Simulation summary

At the MACE-MPA-0 (machine-learned potential) level, LaNiCd (P-62m) shows a G_Hill of 21.95 GPa, an aggregate Young's modulus Y (VRH) of 58.48 GPa, an elastic modulus C11 of 79.64 GPa, an elastic modulus C12 of 42.25 GPa, an elastic modulus C13 of 50.47 GPa and an elastic modulus C33 of 77.63 GPa.

According to EAM (force field), Pd5Au (P4/mmm) has a bulk modulus K of 187 GPa.

At the PET-MAD-S 1.6 (machine-learned potential) level, Ti5In (Cmmm) (uniaxial strain ε = +0.75% along [010]) shows an average volume per atom of 17.9 Å³ per atom.

At the r²SCAN level, YNi2Ge2 (I4/mmm) shows a ρ_calc of 7.343 g/cm³, a ⟨dNN⟩ of 2.494 angstrom, a lattice parameter along the a axis of 4.041 angstrom, a unit-cell edge length c of 9.737 angstrom and an average nearest-neighbor distance at the 4-coordinate Ni site of 2.337 angstrom. Experiment gives YNi2Ge2 (I4/mmm) a = 4.042, c = 9.776 Å (ThCr2Si2 type).

At the DD-r²SCANH level, CdSn2O2Cl2 (C2/m) shows a calculated band-gap energy of 3.53 eV.

According to HSE06, β-RbCuC2 has an elastic modulus C33 of 272.1 GPa, an elastic modulus C44 of 1.68 GPa and a ν_VRH of 0.299.

At the r²SCAN level, ZrScRu (Pmmm) shows a ρ_calc of 6.853 g/cm³, a ⟨dNN⟩ of 2.845 angstrom, a lattice parameter along the a axis of 4.589 angstrom, a unit-cell edge length b of 4.604 angstrom, a unit-cell edge length c of 10.88 angstrom and a mean first-shell distance at the Zr site of 3.030 angstrom.

At the B3PW91 level, Sb2STe2 (P2/m) (uniaxial strain ε = -2% along [010]) shows a calculated band-gap energy of 0.94 eV.

According to HSE06, SnSi3S8 (C2) (constrained to the SnSi3Se8 lattice) has a calculated smallest valence-to-conduction band gap at the same k-point of 3.468 eV.

According to MS-PBEl, PbHg2SSe2 (P3m1) has a heat of formation of -0.13 eV per atom.

According to r²SCAN, RbIn2GaI4 (P2/m) has a ΘD (elastic) of 112.5 K.

According to MS0, CoNiAl2 (P4/mmm) has an average volume per atom of 11.5 Å³ per atom.

According to optB88-vdW, MoAu5 (P-62m) has an electronic density of states near the Fermi level (within about 0.2 eV) of 0.465 states/eV per atom, a spin polarization P close to the Fermi level of 3.34 % and a maximum local spin moment of 0.761 Bohr magnetons.

At the r²SCAN level, Li2CdPbO4 (Imma) (Imma ordered phase, 46% dissimilar pairs) shows an energy relative to the ordered P2/m structure of 9.295 meV atom⁻¹.

At the MS-B86bl level, PdNi12Ag3 (P4/mmm) (remark: doubtful: it includes the strain energy of another functional's geometry) shows a heat of formation of 0.19 eV per atom.

According to rev-vdW-DF2, Sn3Se4Te2 (Cm) (at 4.5 gigapascals) has an electronic density of states near the Fermi level (within about 0.2 eV) of 0.406 states/eV per atom.

According to PBEsol, Cs2In2Bi2S (I4/mmm) has an average volume per atom of 38.4 Å³ per atom.

At the HSE06 level, post-perovskite MgGeO3 (Cmcm) (-1% biaxial strain parallel to (001)) shows a calculated band-gap energy of 4.91 eV. Experimentally, unstrained MgGeO3 (Pbca) has an optical gap of 5.68 eV (polycrystal, 295 K, diffuse reflectance).

According to r²SCAN+D4, C20H16Br2 (P-1) has an average volume per atom of 10.4 Å³ per atom. In the lab, it shows a volume of 10.60 Å³/atom (133 K, diffraction).

At the r²SCAN level, Hf5Al2N3 (R-3m) shows a heat of formation of -1.32 eV per atom.

At the PBEsol level, CuAu-ordered InGaP2 (+1.2% biaxial strain parallel to (001)) shows an ε⊥ (normal to the (001) plane) of -1.211 %.

According to PBEsol, CrB-type YGe has a heat of formation of -0.98 eV per atom.

At the DSH+SOC level, C8H5ClP4 (P-1) shows a calculated smallest valence-to-conduction band gap at the same k-point of 2.609 eV.

At the LDA level, α-ThSi2-type LaSi2 (I41/amd) shows an average volume per atom of 20.6 Å³ per atom.